{"formula": "Y-Ir-Zn compound Y8IrZn2", "sg": "C2/m", "case": "(110) face, 9.6 Å slab", "xc": "vdW-DF3-opt1", "DOS within ~0.2 eV of E_F [states/eV per atom]": 1.278}
{"formula": "MgMnBi2S4Cl2", "sg": "C2/m", "case": "neutral vacant chlorine site (Va_Cl), 30 atoms per supercell", "xc": "r2SCAN", "remark": "not the ground state", "total spin magnetic moment of the cell [μ_B]": 14.07, "largest on-site spin moment [μ_B]": 4.451}
{"formula": "CaAu4Al8Si (calcium gold aluminum silicide)", "sg": "P4mm", "case": "neutral gold antisite on the aluminum site (Au_Al) (site 1 of 4), 28-atom supercell, referenced to the pure elements", "xc": "HSE06", "remark": "doubtful: it includes the strain energy of another functional's geometry", "formation energy E_f [eV]": -0.05}
{"formula": "Ta3MoSi2 (tantalum molybdenum silicide)", "sg": "Fmm2", "case": "(110) face, 4.3 Å slab", "xc": "vdW-DF3-opt2", "calculated bandgap [eV]": 0.00}
{"formula": "monazite-type BiPO4", "sg": "P21/c", "case": "Sb substituting for P, 1 in 4", "measured": "undoped BiPO4 (P21/c): band gap 3.87 eV (powder, diffuse reflectance)", "xc": "HSE06", "calculated largest energy gap near the Fermi level [eV]": 4.400, "calculated energy separation between the highest filled and lowest empty states [eV]": 4.400}
{"formula": "Hf-Cu-In compound Hf2CuIn", "sg": "I4/mmm", "xc": "PBEsol", "minimum optical phonon frequency ω_min at the Γ point (imaginary modes negative) [1/cm]": 89.65}
{"formula": "Bi2Si3O9", "sg": "P6_3/m", "xc": "HSE06", "unit-cell parameter a [Å]": 6.862, "unit-cell parameter c [Å]": 9.616}
{"formula": "CsPSSe2", "sg": "Immm", "xc": "SCAN+rVV10", "remark": "doubtful: it includes the strain energy of another functional's geometry", "enthalpy of formation [eV atom⁻¹]": -0.71}
{"formula": "Ca-Cu-Zn compound CaCu4Zn4", "sg": "I4/m", "case": "(101) face, 11.4 Å slab", "xc": "r2SCAN", "DOS within ~0.2 eV of E_F [states/eV per atom]": 0.422}
{"formula": "K8Na4P2BiSb", "sg": "Imm2", "xc": "PBEsol", "enthalpy of formation [eV atom⁻¹]": -0.33}
{"formula": "alpha-TiAu", "case": "hafnium incorporated on the gold sublattice (Hf_Au), site fraction 1/16", "xc": "MACE-MPA-0 (machine-learned potential)", "substitution energy E_sub [eV]": 1.25}
{"formula": "Pb3Si3C4Ge2", "sg": "Cm", "xc": "WC", "DOS within ~0.4 eV of E_F [states/eV per atom]": 0.255}
{"formula": "AgIn5S4Se4", "sg": "P-42m", "case": "neutral S-on-Se antisite, 28-atom cell", "xc": "HISS", "calculated largest energy gap near the Fermi level [eV]": 1.556, "calculated energy separation between the highest filled and lowest empty states [eV]": 1.556}
{"formula": "hexagonal BaTiO3", "sg": "P6_3/mmc", "measured": "BaTiO3 (P4mm): band gap 3.3 eV (n-type)", "xc": "HISS", "calculated largest energy gap near the Fermi level [eV]": 4.025, "calculated energy separation between the highest filled and lowest empty states [eV]": 4.025}
{"formula": "RuAl6Si2", "sg": "P-62m", "xc": "PET-OMAD-S (machine-learned potential)", "minimum optical phonon frequency ω_min at the Γ point (imaginary modes negative) [1/cm]": 100.4}
{"formula": "Nb-Co-Cu compound Nb2Co3Cu", "sg": "R-3m", "case": "neutral vacant copper site (Va_Cu), 24 atoms per supercell", "xc": "r2SCAN+rVV10", "spin polarization around the Fermi energy [%]": -1.44, "largest on-site spin moment [μ_B]": 1.743}